Computed values

formula	symmetry	system	functional	remark	mean atomic volume [A^3/atom]	experiment
1T-HfS2	P-3m1	-	PET-MAD-S 1.6+D3(BJ) (machine-learned potential)	-	22	-
Au6Ga3Nb2Ta	Cmmm	-	HSEsol	-	17	-
C3HfMoTa	Imm2	-	HSEsol	-	11	-
CoIrMoW	Pmmm	-	HSE06	-	14	-
CsCl-type AgLa	Pm-3m	-	HSE06	-	28	volume 26.58 Å³/atom (diffraction)
Al2Au2SSe2Te	C2	-	PET-MAD-S 1.6 (machine-learned potential)	-	25	-
Cd3O2Te4Zn3	Cm	-	r²SCAN+D3(BJ)	-	25	-
Ag2CdZrS4	I-42m	-1.5% biaxial strain in the (100) plane	PET-MAD-S 1.6 (machine-learned potential)	-	24	-
Cl6LiNaSn2	R3	-	PET-MAD-S 1.6 (machine-learned potential)	-	28	-
Bi2GeSe4	R-3m	-	LDA	-	25	-
BaGeP	P-6m2	-	PBEsol	-	26	-
O3-type sodium cobalt oxide	-	-	r2SCAN	-	9	-
MgO4Zn3	R-3m	at 4 GPa	rigid-ion Morse (force field)	-	9	-
Au	Fm-3m	+3% biaxial strain in the (111) plane	LDA	-	17	unstrained Au (Fm-3m): volume 16.96 Å³/atom (diffraction)
B8MgTa3	P6/mmm	-	r²SCAN-L	-	9	-
Li2MgN2Zn	R3m	-	optB88-vdW	-	10	-
Ga2Al2PAs3	Fmm2	+1.5% biaxial strain in the (001) plane	OFR2	-	22	-
AsMo2P	Imm2	-	r2SCAN	-	15	-
HfS4Sr2	I4/mmm	-	PET-OMat-S (machine-learned potential)	-	26	-
AlCNZr	R3m	-	PBEsol	-	11	-
Al3CoNiRu	P4mm	under biaxial strain of +1% in the (001) plane	HSE12	-	12	-
silver gallium selenide (AgGaSe2)	P-4m2	-	r2SCAN	-	25	AgGaSe2 (I-42d): volume 24.26 Å³/atom (diffraction)
Au2LaRh	I4/mmm	-	PBEsol	-	19	-
As2BaCuMg	I-4m2	-	r²SCAN+SOC	-	23	-
HfAu	P4/nmm	-	PET-OMat-S (machine-learned potential)	-	20	-
In3Ga2AsBi4	R3m	-	PET-MAD-S 1.6 (machine-learned potential)	-	34	-
double perovskite Ba2ScNbO6	Fm-3m	at 4 GPa	SCAN+rVV10	-	14	-
selenium monosulfide (SeS)	P1	under biaxial strain of +3% in the (010) plane	PET-MAD-S 1.6+D3(BJ) (machine-learned potential)	doubtful: it relaxed to a cell whose proportions differ from the given one's by over 8%	27	-
sulfur dioxide (SO2)	Aea2	-	PET-OMAD-S+D3(BJ) (machine-learned potential)	-	17	volume 18.45 Å³/atom (143 K, diffraction)
FeNb2	I4/mcm	-	HSE06	-	15	-
Cd2HgZnS4	P-4m2	-	PET-MAD-S 1.6 (machine-learned potential)	-	24	-
Ca2O8Sn3	C2/m	uniaxially strained by -2% along [010]	PBEsol	-	14	-